cubic SrHfO3 (Pm-3m) | DFT (PBEsol) | atomic volume: 14 A^3/atom
GaInO₆Sc₂ (R3), -1.2% axial strain in the [11-20] direction | MACE-MPA-0 (machine-learned potential) | atomic volume: 12 A^3/atom
ordered Cd₀.₂₅Mg₀.₇₅S (P3m1) | PET-OMat-S+D3(BJ) (machine-learned potential) | atomic volume: 23 A^3/atom
Li3In (Fm-3m) | DFT (PBEsol) | atomic volume: 18 A^3/atom
Cu2HgSnS4 (Pmn21) | DFT (r2SCAN) | atomic volume: 21 A^3/atom
SnSiO4 (Pmmm) | DFT (PBEsol) | atomic volume: 10 A^3/atom
R8 germanium (R-3) | Tersoff (force field) | atomic volume: 21 A^3/atom [expt.: Ge (Fd-3m): volume 22.63 Å³/atom (diffraction)]
hafnium disulphide (Fm-3m) | SCAN | atomic volume: 20 A^3/atom
In6BP5As2 (I4mm) | GFN1-xTB (tight binding) | atomic volume: 19 A^3/atom
orthorhombic Ag₈Se₆Sn, ε_biax = -1.5% in the (001) plane | PET-MAD-S 1.6 (machine-learned potential) | atomic volume: 23 A^3/atom [expt.: unstrained Ag8Se6Sn (Pmn21): volume 22.80 Å³/atom (diffraction)]
AlC₄GeTa₆ (P-6m2) | DFT (r2SCAN) | atomic volume: 13 A^3/atom
As₂BaCoFe (I-4m2) | DFT (PBEsol) | atomic volume: 19 A^3/atom
Br₂OPb₂ (Cmmm) | DFT (PBE) | atomic volume: 27 A^3/atom
Ce2YScO6 (P3m1), at 6 GPa | CHGNet 0.3.0 (machine-learned potential) | atomic volume: 13 A^3/atom
Hf3Al3C5 (P63/mmc), -1% biaxial strain in the (10-10) plane | SevenNet-l3i5 (machine-learned potential) | atomic volume: 12 A^3/atom
ordered InP₀.₆As₀.₄ (R3m), at a pressure of 3 GPa | PET-MAD-S 1.6 (machine-learned potential) | atomic volume: 26 A^3/atom
SiGe3O8 (Immm), -3% biaxial strain in the (001) plane | MACE-MPA-0 (machine-learned potential) | atomic volume: 9 A^3/atom
B1 zinc(II) oxide | AM05 | atomic volume: 10 A^3/atom [expt.: ZnO (P63mc): volume 11.80 Å³/atom (diffraction)]
MgS₃Zn₂ (P3m1) | DFT (PBE) | atomic volume: 21 A^3/atom
AuInS₃ (C2/c) | DFT (PBE) | atomic volume: 23 A^3/atom
AlIn₂N₃ (Cm) | MACE-MPA-0 (machine-learned potential) | atomic volume: 14 A^3/atom
BrMnP (Pca2₁), in the ferromagnetic phase | DFT (PBE) | atomic volume: 17 A^3/atom
PtS₄Ta (P2/m) | PBE+D3(BJ) | atomic volume: 19 A^3/atom
CrFeAs (P-62m) | SevenNet-0 (machine-learned potential) (remark: not the ground state) | atomic volume: 13 A^3/atom
alpha-GeTe (R3m), at 4.5 GPa | DFT (LDA) | atomic volume: 24 A^3/atom [expt.: GeTe (Fm-3m) at ambient pressure: volume 27.16 Å³/atom (diffraction)]
Ge₂Pd (Cmce) | MACE-MPA-0 (machine-learned potential) | atomic volume: 18 A^3/atom
ordered Mg₀.₇₅Zn₀.₂₅Te (P-43m) | DFT (PBEsol) | atomic volume: 32 A^3/atom
HLuO (Fddd), at a pressure of 9 GPa | DFT (r2SCAN) | atomic volume: 12 A^3/atom
silicon dioxide (C222₁), +1% axial strain in the [001] direction | non-SCC DFTB (tight binding) | atomic volume: 14 A^3/atom [expt.: unstrained SiO2 (C2221): volume 15.08 Å³/atom (diffraction)]
ZnZr₂ (I4/mmm) | PET-MAD-S 1.6 (machine-learned potential) | atomic volume: 20 A^3/atom
ordered MgS₀.₅Se₀.₅ (Cm) | DFT (PBEsol) | atomic volume: 24 A^3/atom
Ba₂BiO₆Ta (Pmm2) | DFT (r2SCAN) | atomic volume: 18 A^3/atom